PBE predicts that a neutral vacant Sn site in SnSi2O6 [C2/c] (pure-element reservoirs, 36-atom supercell) (remark: doubtful: it includes the strain energy of another functional's geometry) has an energy of formation of 11.5 eV.
WC predicts that PtPdSi2 [Pmc21] (remark: doubtful: it includes the strain energy of another functional's geometry) has an E_f of -0.6 eV/atom.
PBE gives a neutral vacant C site (next to 6 Ta) in WTa3C2 [P3m1] (pure-element reservoirs, 24-atom supercell) (remark: doubtful: it includes the strain energy of another functional's geometry) an energy of formation of 3.1 eV.
r2SCAN+rVV10 gives a neutral Cu interstitial defect in Mo2PbCaO8 [I-4] (periodic cell with 24 atoms) a cell spin magnetic moment of 1 μ_B and a maximum local spin moment of 0.354 μ_B.
r2SCAN gives LuSi2NbO8 [I-4m2] a bulk modulus B0 of 221 GPa.
r2SCAN predicts that Pb substituting for Na in rock-salt NaBr [Fm-3m] (1 in 16) has a cell spin magnetic moment of 1 μ_B and a maximum local spin moment of 0.479 μ_B.
PBEsol gives a neutral vacant O site (site 4 of 6) in Zr3HfO8 [Amm2] (pure-element reservoirs, 24-atom supercell) an energy of formation of 6.0 eV.
MACE-MPA-0 (machine-learned potential) predicts that Ge4ZrNbTi2O16 [I222] has a bulk modulus B0 of 160 GPa.
HSE06@PBE gives the (100) facet of polar orthorhombic HfO2 [Pca21] (film thickness 10.4 Å) a theoretical electronic band gap of 5.9 eV. Measurements on bulk HfO2 (monoclinic, P21/c) find a band gap of 5.7 eV.
LDA gives a sheet of C [R-3m] (3 layers) (remark: doubtful) an E_vac − EF of 4.5 eV. In experiments on C (graphene monolayer, P63/mmc), the work function is 4.47 eV (monolayer, UPS).
r2SCAN gives a (001) film of MnB (about 8 Å thick, with Fe for the outermost Mn) a net spin moment of 1.1 μB/atom.
PET-OMat-S (machine-learned potential) gives the (11-20) surface of KGdO2 [R-3m] (5.2 Å film) a surface formation energy of 1.1 J/m².
r2SCAN predicts that substitutional Si on the N site in rocksalt InN [Fm-3m] (1-in-16 replacement) has a theoretical HOMO-LUMO energy gap ΔEHL of 0.000 eV.
PET-OMat-S (machine-learned potential) predicts that NbHf4C5 [I4/mmm] has an E_f of -0.9 eV/atom.
PET-OMat-S (machine-learned potential) gives a neutral vacant Sc site in InSc2N3 [I4/mmm] (pure-element reservoirs, 30-atom supercell) an energy of formation of 8.6 eV.
PBE+D3(BJ) gives VAsBr [P3m1] an average volume per atom of 19 A^3/atom.